1. alpha-germanium(II) selenide: HSE06 hybrid DFT calculated energy band gap 0.92 eV; vs experiment: band gap = 1.2 eV (optical)
2. ScPSe (Pnma): DFT (PBEsol) calculated energy band gap 0.00 eV
3. Rb7LiHf22Te48 (P1, #1): HSE06 hybrid DFT calculated energy band gap 0.56 eV
4. LaBiW2O9 (P21/c, #14): HSE06 hybrid DFT calculated energy band gap 3.15 eV
5. K2Ba5F12 (R-3m, #166): r²SCAN+rVV10 calculated energy band gap 6.19 eV
6. InBN2 (I-42d, #122): r2SCAN meta-GGA calculated energy band gap 2.19 eV
7. Ag3VTe4 (P-43m, #215): HSE06 hybrid DFT calculated energy band gap 1.20 eV
8. Ga4Sn3O12 (C2/m, #12): HSE06 hybrid DFT calculated energy band gap 3.62 eV
9. TlSbO4 (P21/c, #14): an optimally tuned hybrid with spin-orbit coupling calculated energy band gap 1.65 eV
10. calcium magnesium nitride (P-3m1, #164), start: r²SCAN: GW (G₀W₀@r²SCAN) calculated energy band gap 3.81 eV; vs experiment: band gap = 3.2 eV (trigonal P-3m1, powder, 300 K, diffuse reflectance)
11. KHTe2O6F2 (P1, #1): HSE06 hybrid DFT calculated energy band gap 3.32 eV
12. Ba3Pb2(BO3)3Br (C2221): r²SCAN+rVV10 calculated energy band gap 3.61 eV
13. Sr2Mn2O4Se (Pnma, #62): HSE06 hybrid DFT calculated energy band gap 2.87 eV
14. Ba2HfSnS6 (P21/c, #14): HSE06 hybrid DFT calculated energy band gap 1.36 eV
15. Sr6CrTi5IrV11O48 (P1): HSE06 hybrid DFT calculated energy band gap 1.80 eV
16. hafnium titanate (P21/c, #14): r2SCAN meta-GGA calculated energy band gap 3.36 eV; vs experiment: HfTiO4 (orthorhombic, Pbcn): optical gap = 3.42 eV (film, annealed, indirect allowed transition, XPS Hf:Ti 0.38:0.62, optical absorption)
17. Li7BiS2 (I4/mmm, #139): HSE06 with spin-orbit coupling calculated energy band gap 0.77 eV
18. Y4Ga2O9 (P21/c, #14): HSE06 hybrid DFT calculated energy band gap 5.33 eV
19. LiCuIn2S4 (I-4): HSE06 hybrid DFT calculated energy band gap 2.03 eV
20. lithium tetrafluoroaurate (Cmc21, #36): HSE06 hybrid DFT calculated energy band gap 4.27 eV
21. NaMo3Si6N12 (P-62m, #189): r²SCAN+rVV10 calculated energy band gap 0.00 eV
22. AgRe8Te8Se8Cl31 (P1, #1): HSE06+D3 calculated energy band gap 2.39 eV
23. Cu2InAlO4 (P2/c, #13): HSE06 hybrid DFT calculated energy band gap 2.36 eV
24. La23Ti (P63/mcm, #193): r2SCAN meta-GGA calculated energy band gap 0.00 eV